Ba2PbBiO6 (space group C2/m); r²SCAN; volume: 16 Å3/atom
GeS (germanium monosulfide) (space group #63); r2SCAN+D4; volume: 24 Å3/atom [measured: GeS (Pnma): volume = 20.48 Å³/atom (diffraction)]
CuNOF4 (space group Cc); r2SCAN+rVV10; volume: 12 Å3/atom
ScGeSe3 (space group P-31m); r2SCAN+rVV10; volume: 25 Å3/atom
RaNd2BeO5 (space group I4/mcm); r²SCAN; volume: 14 Å3/atom
rhombohedral double perovskite Ba2BiO6Sb; r²SCAN; volume: 16 Å3/atom [measured: volume = 15.66 Å³/atom (diffraction)]
OSb2Ti4 (space group #139); r²SCAN; volume: 17 Å3/atom
Au2Cd2Cs (space group #139); r2SCAN+rVV10; volume: 27 Å3/atom
Li2PdSn (space group #216); r²SCAN; volume: 16 Å3/atom
SrGe3Si4 (space group P-3m1); r²SCAN; volume: 22 Å3/atom
Bi7Mo7O30 (space group R3); r2SCAN+U; volume: 14 Å3/atom
C8Ti (space group #191); r²SCAN; volume: 9 Å3/atom
C9Mo4Sc3Zr2 (space group #166); r²SCAN; volume: 11 Å3/atom
orthorhombic Ag3Sn; r²SCAN; volume: 19 Å3/atom [measured: volume = 18.49 Å³/atom (diffraction)]
MoTc2Si (space group P4/mmm); GGA-PBEsol; volume: 14 Å3/atom
CaLa3Si8 (space group #191); GGA-PBEsol; volume: 21 Å3/atom
Cs2PbGe (space group P-42c); r²SCAN; volume: 46 Å3/atom
Bi2CsInSb2 (space group #62); r²SCAN; volume: 40 Å3/atom
AuCa2Cu9 (space group #71); r²SCAN; volume: 15 Å3/atom
Cl4MnZr (space group #156); r2SCAN+U+rVV10; volume: 22 Å3/atom
B8C8Li7 (space group #164); r²SCAN; volume: 8 Å3/atom
Si2BP (space group I-42d); r²SCAN; volume: 15 Å3/atom
Be2FeSi (space group #216); r²SCAN; volume: 10 Å3/atom
Mg3N3Y (space group #194); r²SCAN; volume: 13 Å3/atom
In3GaN4 (space group Pmn21); r2SCAN+rVV10; volume: 14 Å3/atom
Be12SiB6 (space group P3m1); r²SCAN; volume: 8 Å3/atom
Cs2Ni2O12W3 (space group #12); r2SCAN+U; volume: 16 Å3/atom
AlBO3 (aluminum orthoborate) (space group #15); r²SCAN; volume: 11 Å3/atom [measured: AlBO3 (R-3c): volume = 7.91 Å³/atom (diffraction)]
PbSe4Sn3 (space group #160); r2SCAN+rVV10; volume: 28 Å3/atom
BaCsSe4V (space group #62); r²SCAN; volume: 35 Å3/atom
NbO11Ta3Tl2 (space group #15); r²SCAN; volume: 13 Å3/atom
2H-LiNbSe2 (space group #194); r²SCAN; volume: 18 Å3/atom